| crystal | space group | system | method | remark | result | measured |
|---|---|---|---|---|---|---|
| rhombohedral strontium hexafluoroplumbate (SrPbF6) | R-3 | - | PBEsol | - | mean electronic relative permittivity 2.060; long-wavelength refractive index (mean over directions) 1.435; birefringence (extraordinary less ordinary index) 0.004 | - |
| rhombohedral Na2MnSnCl6 | R3 | - | HISS | - | hole mass (harmonic mean over directions) 0.932 m_e; shear modulus (Hill average) 11.02 GPa; Young's modulus (Hill average) 29.40 GPa; elastic constant C11 43.91 GPa; elastic constant C12 22.44 GPa; elastic constant C13 23.17 GPa | - |
| monoclinic Na2MgZrSe4 | P2/m | (010)-plane biaxial strain: +0.5% | PBEsol | doubtful | mean electronic relative permittivity 8.144; long-wavelength refractive index (mean over directions) 2.854 | - |
| monoclinic MgAuAl4 | C2/m | - | MACE-MPA-0 (machine-learned potential) | without LO-TO splitting | top optical phonon 276 cm-1 | - |
| monoclinic Cs4SiGeS6 | Cm | external pressure of 8 GPa | HSE06 | - | calculated band gap 3.72 eV | - |
| hexagonal Hf2Ti2Al3 | P6/mmm | - | SCAN | - | energy of formation -0.33 eV/atom | - |
| monoclinic Rb2ThAu2Te4 | C2/m | - | HSEsol | - | calculated smallest direct gap 1.379 eV | - |
| Ir3NiSi2 | P-4m2 | - | PET-OMat-S (machine-learned potential) | - | elastic constant C44 38.84 GPa; Poisson's ratio (Hill average) 0.374; longitudinal speed of sound in a polycrystal 4.826 km/s; transverse speed of sound in a polycrystal 2.164 km/s; elastic Debye temperature 298.1 K | - |
| monoclinic TiRhAu | C2/c | at the lattice parameters of TiRhCu | r2SCAN | without LO-TO splitting | top optical phonon 300 cm-1 | - |
| tetragonal In2AlAs2Sb | I-4m2 | external pressure of 6 GPa | r2SCAN | - | calculated smallest direct gap 0.902 eV | - |
| rhombohedral ScC3O6H3 | R3m | at the lattice parameters of YC3O6H3 | HLE16 | - | calculated band gap 3.17 eV | - |
| rhombohedral CaReF6 | R-3 | - | SevenNet-0+D3(BJ) (machine-learned potential) | - | volume 16.5 Å³/atom | - |
| monoclinic Ca3In6BiSb2 | C2/m | - | r2SCAN | - | density 6.382 g/cm³; mean distance to the nearest neighbour 3.226 Å; lattice constant a 12.13 Å; lattice constant b 6.551 Å; lattice constant c 8.311 Å; β of the conventional cell 96.35 ° | - |
| InGaB2As4 | Amm2 | - | PBEsol | - | lowest optical phonon at the zone centre (negative if imaginary) 40.23 cm⁻¹ | - |
| tetragonal SbTaO4 | I41/a | - | WC | - | volume 12.7 Å³/atom | SbTaO4 (Pnna): volume 13.37 Å³/atom (diffraction) |
| rhombohedral alumina (Al2O3) | R3m | - | HSE06 | - | calculated smallest direct gap 6.059 eV | Al2O3 (sapphire, R-3c): band gap 8.86 eV (perpendicular orientation) |
| hexagonal Rh3Sn | P63/mmc | - | rSCAN | - | density of states within about 0.2 eV of the Fermi level 0.798 states/eV per atom | - |
| LaTaN2O | Pmc21 | - | PBEsol | - | energy of formation -2.08 eV/atom | - |
| β-NaFeO2-type magnesium silicon nitride | - | - | HSE06 | - | calculated band gap 5.53 eV | band gap 5.6 eV (wurtzite-type superstructure, orthorhombic, powder, X-ray absorption and emission spectroscopy) |
| tetragonal zinc aluminum telluride (ZnAl2Te4) | P4/nbm | - | r2SCAN | - | energy of formation -0.23 eV/atom | - |
| tetragonal Al4NAs2P | I-4 | - | PBEsol | - | lowest optical phonon at the zone centre (negative if imaginary) 115.8 cm⁻¹ | - |
| Ga3Al4P7 | R3m | - | r2SCAN | - | volume 20.4 Å³/atom | - |
| orthorhombic Ca2RhCuGa | Imm2 | external pressure of 0.5 GPa | HSE06 | - | volume 20.9 Å³/atom | - |
| L12 trinickel aluminide | - | (001) in-plane biaxial strain of +1.6%, no out-of-plane cell relaxation | HSE06 | - | calculated band gap 0.00 eV | unstrained Ni3Al (Cu3Au type, Pm-3m): band gap 0 eV (a metal, no gap) |
| cubic Ti3GaB | Pm-3m | - | LDA | without LO-TO splitting | top optical phonon 747 cm-1 | - |
| cubic Cu7Si | Fm-3m | uniaxially strained by -0.5% along [110] | GFN1-xTB (tight binding) | - | lowest optical phonon at the zone centre (negative if imaginary) 40.33 cm⁻¹ | - |
| Ag2ZnSiO4 | I-42m | - | HSE06 | - | calculated smallest direct gap 2.358 eV | - |
| Mg3SSe2 | Immm | at 5 GPa | LDA | - | calculated band gap 1.94 eV | - |
| ScPdNiIn | F-43m | - | HSE06 | - | calculated band gap 0.00 eV | - |
| monoclinic Ta2Mn | P21/m | - | MACE-MPA-0 (machine-learned potential) | without LO-TO splitting | top optical phonon 203 cm-1 | - |
| hexagonal rhenium diboride (ReB2) | P63/mmc | - | SevenNet-l3i5 (machine-learned potential) | - | volume 9.0 Å³/atom | - |
| Ba4Po3S | Pm-3m | - | PET-MAD-S 1.6 (machine-learned potential) | - | shear modulus (Hill average) 18.34 GPa; Young's modulus (Hill average) 45.93 GPa; elastic constant C11 72.83 GPa; elastic constant C12 9.95 GPa; elastic constant C44 12.58 GPa; Poisson's ratio (Hill average) 0.252 | - |